Within r²SCAN+D3(BJ), AsSe (space group P6_3/mmc) (at 4.5 GPa) is found to have a volume of 23.9 Å3/atom. Measurements on AsSe (P21/c) at ambient pressure find a volume of 26.65 Å³/atom (diffraction).

Within MACE-MPA-0 (machine-learned potential), ZnMoF6 (space group R-3) is found to have a volume of 15.3 Å3/atom.

Within DFT-r2SCAN, B6NP5 (space group Pmm2) (+3% biaxial strain in the (001) plane) is found to have a m_e* of 0.37 mₑ.

Within EAM (force field), Co4Pt5Cu (space group P4/mmm) (remark: without LO-TO splitting) is found to have an ω_max(Γ) of 245 cm⁻¹.

Within r²SCAN+rVV10, Cd2SnSSe2 (space group P-3m1) is found to have a volume of 23.1 Å3/atom.

Within DFT-HSE06, Fe3Sn (space group P6_3/mmc) (+0.5% biaxial strain in the (10-10) plane) (remark: doubtful: the cells may differ in a second way, such as a distortion that only some of them made, so their differences needn't come from the stated change) is found to have a magnetic moment per atom of 2.16 μB per atom. Experiment gives unstrained Fe3Sn (P63/mmc) a saturation moment per atom of 1.7 μB (single crystal, 2 K, SQUID magnetometry).

La4Ni8AgPdSb6 (space group I-42m) was studied in SevenNet-0 (machine-learned potential), where its lowest Γ-point phonon frequency excluding acoustic modes (imaginary reported as negative) equals -28.07 cm⁻¹.

Within DFT-r2SCAN, LuSbO4 (space group P2_1/c) is found to have a volume of 12.1 Å3/atom.

Nb5Ir7 (space group Pmm2) (+2.4% biaxial strain in the (001) plane) was studied in DFT-PBEsol, where its volume equals 15.7 Å3/atom.

Hg2GeTe4 (space group I-42m) was studied in DFT-PBEsol, where its volume equals 33.4 Å3/atom.

ScHf3C2Te2 (space group P-3m1) (P-3m1 order with 0% unlike pairs) was studied in DFT-r2SCAN, where its formation energy from the elements equals -1.01 eV atom⁻¹.

Y2Pt4ZnGa3 (space group P-4m2) (-1.2% uniaxial strain along [110]) was studied in SevenNet-0 (machine-learned potential), where its volume equals 18.6 Å3/atom.

Within optB86b-vdW, Fe3CoPtNi7 (space group Pmm2) is found to have a DOS within ~0.4 eV of E_F of 0.895 states/eV per atom, a spin polarization P close to the Fermi level of -57.39 % and a maximum local spin moment of 2.889 μ_B.

Within DFT-r2SCAN, SrPdPb3 (space group I4mm) is found to have an incompressibility of 52 GPa.

Within DFT-PBEsol, Co4Ag3 (space group R-3m) is found to have a volume of 13.2 Å3/atom.

Within DFT-r2SCAN, TiCu2Ga5 (space group I4/mmm) (+1% biaxial strain in the (001) plane) is found to have a volume of 14.5 Å3/atom.

BaLaPd2P2 (space group P-3m1) was studied in DFT-HSE06, where its theoretical E_g equals 0.00 eV.

TiNi2Au (space group P4/mmm) was studied in SevenNet-0 (machine-learned potential), where its volume equals 13.5 Å3/atom.

Within DFT-r2SCAN, W2Co3Cu (space group R-3m) (on the lattice of Nb2Co3Cu) is found to have a mean nearest-neighbor separation of 2.492 Å and a mean distance between the tungsten site and the 16 closest atoms of 2.819 Å.

Within DFT-r2SCAN, HfAg (space group P4/nmm) (+0.75% shear strain between [100] and [001]) is found to have a reflectivity at 589 nm of 55.15 %, a refractive index at a wavelength of 589 nm of 3.826, an extinction coefficient k at 589 nm of 3.291, a refractive index at a wavelength of 193 nm of 1.776 and an extinction coefficient k at 193 nm of 1.788.

Within HSE12, TlCuSe (space group P6_3/mmc) is found to have an energy at which optical absorption first reaches 10 per micrometre of 2.366 eV, a reflectivity at 589 nm of 32.54 %, a refractive index at a wavelength of 589 nm of 3.643, an extinction coefficient k at 589 nm of 0.209, a refractive index at a wavelength of 193 nm of 1.837 and an extinction coefficient k at 193 nm of 2.074.

InGa5AsSb5 (space group P3m1) was studied in PBEsol+D3(BJ), where its theoretical E_g equals 0.00 eV.

Cu2SnS3 (space group Immm) was studied in DFT-r2SCAN, where its density equals 5.607 g cm⁻³, its mean nearest-neighbor separation equals 2.509 Å, its unit-cell edge length a equals 3.610 Å, its b lattice parameter equals 5.225 Å, its unit cell dimension c equals 10.74 Å and its mean distance between the copper site and the 6 closest atoms equals 2.538 Å. As measured, Cu2SnS3 (cubic, F-43m) has a density of 4.68 g/cm³ (directly measured).

Within DFT-HSE06, Pb2Cd6Se7S (space group Cm) (on the lattice of Pb2Sn6Se7S) is found to have a mean nearest-neighbor separation of 2.658 Å and a mean first-shell distance ⟨R⟩ for the Cd site of 2.834 Å.

Within PET-OMat-S (machine-learned potential), Nb6MnMg (space group Pm-3) is found to have an incompressibility of 164 GPa.

Y2Si2O7 (space group Fd-3m) (+1% uniaxial strain along [110], other dimensions held) was studied in PET-MAD-S 1.6 (machine-learned potential), where its E_strain equals 1.355 meV per atom and its stress along the uniaxial loading direction (positive for tension) equals 4.164 GPa.

Within DFT-HSE06, Li2HgBr4 (space group Aem2) is found to have a theoretical E_g of 3.23 eV.

Within rev-vdW-DF2, Zr2Sn3S2Se8 (space group P3m1) is found to have a formation energy from the elements of -0.79 eV atom⁻¹.

Within AM05, PbSnSe3 (space group P4/mbm) is found to have a volume of 28.2 Å3/atom.

Within EAM (force field), TiPt2Al5 (space group I4/mmm) (+2.4% uniaxial strain along [100]) is found to have an E_strain of 2.396 meV per atom and a stress along the uniaxial loading direction (positive for tension) of 2.024 GPa.

CaIrGaSn (space group Cmc21) (at 2 GPa) was studied in DFT-r2SCAN, where its DOS within ~0.2 eV of E_F equals 0.448 states/eV per atom.

In2Se (space group Fmm2) (at 4.5 GPa) was studied in PET-OMat-S (machine-learned potential) (remark: doubtful: it relaxed to a cell whose proportions differ from the given one's by over 8%), where its volume equals 24.9 Å3/atom.